DFT (PBE) gives L10 CuAu an incompressibility of 141 GPa. In the lab, CuAu (alloy, Fm-3m) shows a bulk modulus of 163 GPa ((C11+2C12)/3 from measured elastic constants).
DFT (PBEsol) predicts that CoPtSi (space group F-43m) has an incompressibility of 222 GPa.
DFT-LDA predicts that wurtzite ZnTe (space group P63mc) has an incompressibility of 55 GPa. In experiments on ZnTe (cubic ZnS type, F-43m), the bulk modulus is 51 GPa (mean cation polyhedral modulus, equals crystal's by symmetry).
r2SCAN meta-GGA predicts that anatase-type ZrO2 has an incompressibility of 186 GPa. Measurements on ZrO2 (ZrO2 type, 7-coordinated, P21/c) find a bulk modulus of 210 GPa.
PET-OMat-S (machine-learned potential) gives BiRuO3 (space group R3c) an incompressibility of 144 GPa.
PET-OMat-S (machine-learned potential) gives In2YN3 (space group C2/c) an incompressibility of 160 GPa.
CHGNet 0.3.0 (machine-learned potential) gives L12 Ag3Au (same cell size and shape as MgAg3) an incompressibility of 79 GPa.
EAM (force field) gives CuCo3 (space group C2/m) an incompressibility of 166 GPa.
r2SCAN meta-GGA predicts that SrCa3 (space group Pm-3m) has an incompressibility of 16 GPa.
PET-OMat-S (machine-learned potential) predicts that PtTl2 (space group I4/mcm) has an incompressibility of 57 GPa.
PET-MAD-S 1.6 (machine-learned potential) gives PbKIClBr (space group Pmmm) an incompressibility of 20 GPa.
MACE-MPA-0 (machine-learned potential) predicts that PbMgLa2 (space group P63/mmc) has an incompressibility of 38 GPa.
DFT (PBEsol) gives Pb2GeSe3 (space group P-3m1) an incompressibility of 57 GPa.
DFT-LDA gives rock-salt ZrN (space group Fm-3m) an incompressibility of 284 GPa. When it is measured, the bulk modulus is 216 GPa (single crystal, from measured single-crystal elastic constants).
DFT-LDA gives SnNiI6 (space group R3) an incompressibility of 23 GPa.
MACE-MPA-0 (machine-learned potential) gives Co2NiSn2S2 (space group C2/m) an incompressibility of 98 GPa.
PET-OMat-S (machine-learned potential) predicts that Sr2CdFeO4 (space group I4/mmm) has an incompressibility of 83 GPa.
MACE-MPA-0 (machine-learned potential) predicts that KTe2O6 (space group Fd-3m) has an incompressibility of 97 GPa.
DFT (PBEsol) predicts that Sn3PdAu2 (space group R-3c) has an incompressibility of 100 GPa.
PET-OMat-S (machine-learned potential) gives WHfCN (space group P3m1) an incompressibility of 299 GPa.
SevenNet-0 (machine-learned potential) gives NiCd2MgO4 (space group P3m1) an incompressibility of 93 GPa.
DFT (PBE) predicts that bcc Mo has an incompressibility of 259 GPa. Experimentally, it has a bulk modulus of 272.5 GPa (bcc).
PET-MAD-S 1.6+D3(BJ) (machine-learned potential) predicts that WMoTe4 (space group P-6m2) has an incompressibility of 35 GPa.
SevenNet-l3i5 (machine-learned potential) predicts that HfRuSi2 (space group Pmma) has an incompressibility of 147 GPa.